DFT results

* SnGeO4 in #119: r2SCAN (remark: without LO-TO splitting) highest Γ-point phonon frequency 813 cm⁻¹
* AgAlTe2 in I-42d, at 8 GPa: PBEsol (remark: without LO-TO splitting) highest Γ-point phonon frequency 359 cm⁻¹
* PdLaSi in #187, -2.4% axial strain in the [1-100] direction: PET-MAD-S 1.6 (machine-learned potential) (remark: without LO-TO splitting) highest Γ-point phonon frequency 286 cm⁻¹
* NbBSe in #166: HSE06+D3(BJ) (remark: without LO-TO splitting) highest Γ-point phonon frequency 727 cm⁻¹
* In2AlGaSe4 in P1: r2SCAN (remark: without LO-TO splitting) highest Γ-point phonon frequency 376 cm⁻¹
* MoSSe in Cm, +2.25% biaxial strain in the (100) plane: CHGNet 0.3.0+D3(BJ) (machine-learned potential) (remark: without LO-TO splitting) highest Γ-point phonon frequency 383 cm⁻¹; vs measured: MoSSe (Janus 2H-type monolayer, P3m1): highest zone-centre phonon = 441 cm⁻¹ (monolayer, 298 K, Raman)
* K4STe in #166: r2SCAN (remark: without LO-TO splitting) highest Γ-point phonon frequency 180 cm⁻¹
* W2BaS6 in #12: PBEsol (remark: without LO-TO splitting) highest Γ-point phonon frequency 417 cm⁻¹
* La2Cu4Zn2GaSn in C222: PBEsol (remark: without LO-TO splitting) highest Γ-point phonon frequency 225 cm⁻¹
* D022 Al3Ta: optB86b-vdW (remark: without LO-TO splitting) highest Γ-point phonon frequency 353 cm⁻¹
* Pb2STe in #122: PBEsol (remark: without LO-TO splitting) highest Γ-point phonon frequency 185 cm⁻¹
* Ca2GeSiN4 in #82: PBEsol (remark: without LO-TO splitting) highest Γ-point phonon frequency 828 cm⁻¹